DFT results

Calculations on Mo3Co3Pt2 (Pmm2, #25) with HSE06 (remark: doubtful) yield a volume of 14.4 A^3/atom.
With PBEsol, we obtain for Sc4FePd (P4/mmm, #123) a volume of 19.0 A^3/atom.
With PBEsol, we obtain for orthorhombic tantalum(V) nitride (+4.5% shear strain between [001] and [010]) a calculated energy gap of 1.13 eV.
Calculations on sodium octafluorotantalate (C2/c, #15) (+2% biaxial strain in the (100) plane, other dimensions held) with r2SCAN yield a mean nearest-neighbour (NN) spacing of 2.083 angstrom, a min. F–1NN distance of 1.999 angstrom and a distance from fluorine to the furthest atom in its first coordination sphere of 2.540 angstrom.
Calculations on ZrNbCu2Sn4 (Cm, #8) with r2SCAN yield an E_form of -0.18 eV per atom.
With PBEsol+DMFT, we obtain for Mn3Co4Pt (P-4m2) (+4.5% shear strain between [100] and [001]) a maximum dynamically screened moment of a d shell in the paramagnetic state of 2.834 Bohr magnetons and a maximum short-time (τ = 0) d-shell moment of 3.204 Bohr magnetons.
With SCC-DFTB+LJ (tight binding), we obtain for C28H22O2S4 (P21/c, #14) (at 1 GPa) an electron effective mass m* of 5.01 m₀.
Calculations on Ca2RuCoSn4 (Amm2, #38) with r2SCAN yield a distance from ruthenium to the furthest atom in its first coordination sphere of 3.252 angstrom.
With PBEsol, we obtain for La2CoO4 (Cmce, #64) (spins ferromagnetic) an a-axis length of 5.300 angstrom, a b-axis length of 12.66 angstrom, a unit-cell edge length c of 5.393 angstrom, a mass per unit volume of 7.358 g cm⁻³ and a mean nearest-neighbour (NN) spacing of 2.130 angstrom. As measured, La2CoO4 (Cmce) has a = 5.488, b = 12.548, c = 5.49 Å (diffraction, on the paper's own axes).
Calculations on copper zinc germanium selenide (C2, #5) with PET-MAD-S 1.6 (machine-learned potential) yield an energy relative to the I-42m ordering of -0.964 meV/atom.
Calculations on Hf3Zr2CrN6 (P2/m) (+1% uniaxial strain along [100]) with PBEsol yield a calculated energy gap of 0.00 eV.
Calculations on BaHfV2O8 (P-3m1) with r2SCAN yield an electron effective mass m* of 1.21 m₀.
With TASK, we obtain for K2CrCl2Br2 (I4/mmm, #139) a magnetic moment of 0.57 μ_B/atom.
With GAM, we obtain for lithium zinc silicate (C2/m, #12) a volume of 9.0 A^3/atom.
With r2SCAN, we obtain for BaMg2LaFe (P4/mmm, #123) (-1% biaxial strain in the (001) plane) a volume of 27.9 A^3/atom.
With r2SCAN+D3(BJ), we obtain for NbCdI4 (C2/m) (+1.5% shear strain between [001] and [010]) a mean nearest-neighbour (NN) spacing of 2.853 angstrom, a min. Cd–1NN distance of 3.016 angstrom and a distance from cadmium to the furthest atom in its first coordination sphere of 3.070 angstrom.
With GAM, we obtain for delafossite silver indium oxide (-3% biaxial strain in the (11-20) plane) a volume of 15.4 A^3/atom. As measured, unstrained AgInO2 (R-3m) has a volume of 14.63 Å³/atom (diffraction).
With PBEsol, we obtain for PtNi6Au (P4/mmm, #123) (-0.75% biaxial strain in the (001) plane) a D(E) averaged from about 0.2 eV below to about 0.2 eV above EF of 1.591 states/eV per atom, a spin polarization P close to the Fermi level of -71.89 %, a highest spin magnetic moment among all atomic sites of 0.601 Bohr magnetons, a strain energy Es of 1.252 meV/atom and a mean biaxial stress (tension positive) of -2.030 GPa.
With r2SCAN, we obtain for Ni3Au2Zn3 (P-4m2, #115) (-1.5% uniaxial strain along [001]) an a-axis length of 3.775 angstrom, a unit-cell edge length c of 7.413 angstrom, a mass per unit volume of 12.04 g cm⁻³, a mean nearest-neighbour (NN) spacing of 2.621 angstrom, a min. Au–1NN distance of 2.602 angstrom and a distance from gold to the furthest atom in its first coordination sphere of 2.690 angstrom.
With LDA, we obtain for MnAu5 (Pmmn) (no spin) a D(E) averaged from about 0.4 eV below to about 0.4 eV above EF of 1.343 states/eV per atom.
With HSE06, we obtain for V8CrMo3 (C2/m, #12) (+0.5% biaxial strain in the (100) plane) a D(E) averaged from about 0.4 eV below to about 0.4 eV above EF of 0.848 states/eV per atom, a strain energy Es of 0.717 meV/atom and a mean biaxial stress (tension positive) of 1.644 GPa.
Calculations on VAu2 (Immm) with HISS (remark: not the ground state) yield a D(E) averaged from about 0.2 eV below to about 0.2 eV above EF of 0.313 states/eV per atom, a spin polarization P close to the Fermi level of -17.89 % and a highest spin magnetic moment among all atomic sites of 2.572 Bohr magnetons.
With HSE06, we obtain for RuNi3Al4 (P4/mmm, #123) a lowest optical-branch frequency at the BZ center (negative for an imaginary mode) of 127.2 1/cm.
Calculations on C15H10O2 (P-1, #2) (at 0.5 GPa) with rVV10 (remark: doubtful: the cell isn't fully relaxed) yield a volume of 9.0 A^3/atom. As measured, C15H10O2 (P-1) at ambient pressure has a volume of 9.78 Å³/atom (296 K, diffraction).